Compound; Space group; System; Method; Computed bandgap energy [eV]; measured
Ga1 Nb5; #10; -; HISS; 0.00; -
Si6 W1 Zr2; #21; -; HSE06; 0.00; -
1T-SiTe2; #164; lattice parameters set to AsTe2 values; HSEsol+SOC; 0.00; -
Ag1 Ni2 V1; #123; lattice parameters set to VPd2Ag values; PBEsol; 0.00; -
Mo1 P4; #12; -; HSE06; 0.00; -
Cs2 S4 Sr1 Zn2; #12; -; GW (G0W0@r2SCAN); 4.00; -
LaZn3; Pmmn; on the lattice of LaAl3; HSE12s; 0.00; -
As1 La1 Rh1; #109; (001) plane strained biaxially by -1.5%; HSE06; 0.00; -
As1 Ga1 O2 S1; #99; -; HSE06+D3; 1.83; -
Ca1 O3 Sn1; #161; -; PBEsol0; 4.94; Ca1 O3 Sn1 (orthorhombic perovskite): band gap 4.4 eV
Ba1 Ge2 Pd1 Si1; #42; -; PBEsol; 0.00; -
Al1 Cu1 Ti1 Zn1; #216; lattice parameters set to TiPdZnAl values; HSE06; 0.00; -
Ba1 Si1 Te3; #12; -; revM11; 6.10; -
Au1 Pt1; #187; -; GW (G0W0@PBEsol); 0.00; Au0.5Pt0.5 (alloy): band gap 0 eV (metallic, no gap)
La1 Ni1 O2; #123; -3% biaxial strain parallel to (100), zero out-of-plane strain; MN15-L; 0.00; -
Ge1 O3 Zn1; #38; +3% strain applied along the [010] axis; HSE06; 3.29; -
ordered Ge0.25Si0.75; #156; (0001) plane strained biaxially by -1.2%; ωB97X; 5.18; -
Ag1 S2 Sc1; #113; -; HSE12s; 1.77; -
Ca1 Fe1 O1 S1; #4; (100) plane strained biaxially by +1.2%; r2SCAN+rVV10; 1.16; unstrained Ca1 Fe1 O1 S1 (polar hexagonal layered, CaZnOS type, P63mc): band gap 1.43 eV (powder, diffuse reflectance UV-visible spectroscopy)
Ga1 La1 Zn1; #44; -; BLYP; 0.00; -
M'-type LuTaO4; -; (100) plane strained biaxially by -1.2%; optB88-vdW; 4.09; -
CuIn2PSe2; I-4m2; -; HSE06; 0.81; -
Al3 As1 In1 P3; #156; -; HISS; 2.42; -
Ir2 La2 Zn1; #71; -; HSE06; 0.00; -